First-principles data

TlSe-type InGaTe2 (I4/mcm) | r2SCAN meta-GGA | a-axis lattice constant: 8.536 Å | c lattice constant: 6.786 Å | crystal density: 5.907 g/cc | average nearest-neighbor distance: 2.838 Å
Sn2Te3 (R-3m, no. 166), (0001) plane strained biaxially by -1.5% | DFT-LDA | V/N: 30.2 Å³/atom
BaIn2O4 (R-3m, no. 166), at the lattice parameters of BaBi2O4 | HSE06+D3 | calculated direct gap Eg,dir: 2.052 eV | Voigt–Reuss–Hill shear modulus: 21.04 GPa | Young's modulus E in the Hill approximation: 50.50 GPa | C11: 42.43 GPa | C12: 3.96 GPa | C13: 18.13 GPa [lab value: unstrained BaIn2O4 (monoclinic, P21/c): band gap = 2.8 eV (powder, diffuse reflectance)]
C7H8Se (P21, no. 4), at a pressure of 0.5 GPa | r²SCAN+D3(BJ) | V/N: 10.1 Å³/atom
Mo2RhS2Se4 (P3m1, no. 156) | DFT-LDA (remark: doubtful: it includes the strain energy of another functional's geometry) | formation energy per atom: -0.48 eV/atom
TaMnPd6 (P-6m2, no. 187) | PET-OMat-S (machine-learned potential) | bulk modulus: 138 GPa
Ti2CoAl4 (Cm) | DFT (PBEsol) | V/N: 14.7 Å³/atom
ZrSnSi6C4Ge4 (Amm2, no. 38) | HSE06 hybrid DFT | average DOS within approximately ±0.4 eV of the Fermi level: 0.174 states/eV per atom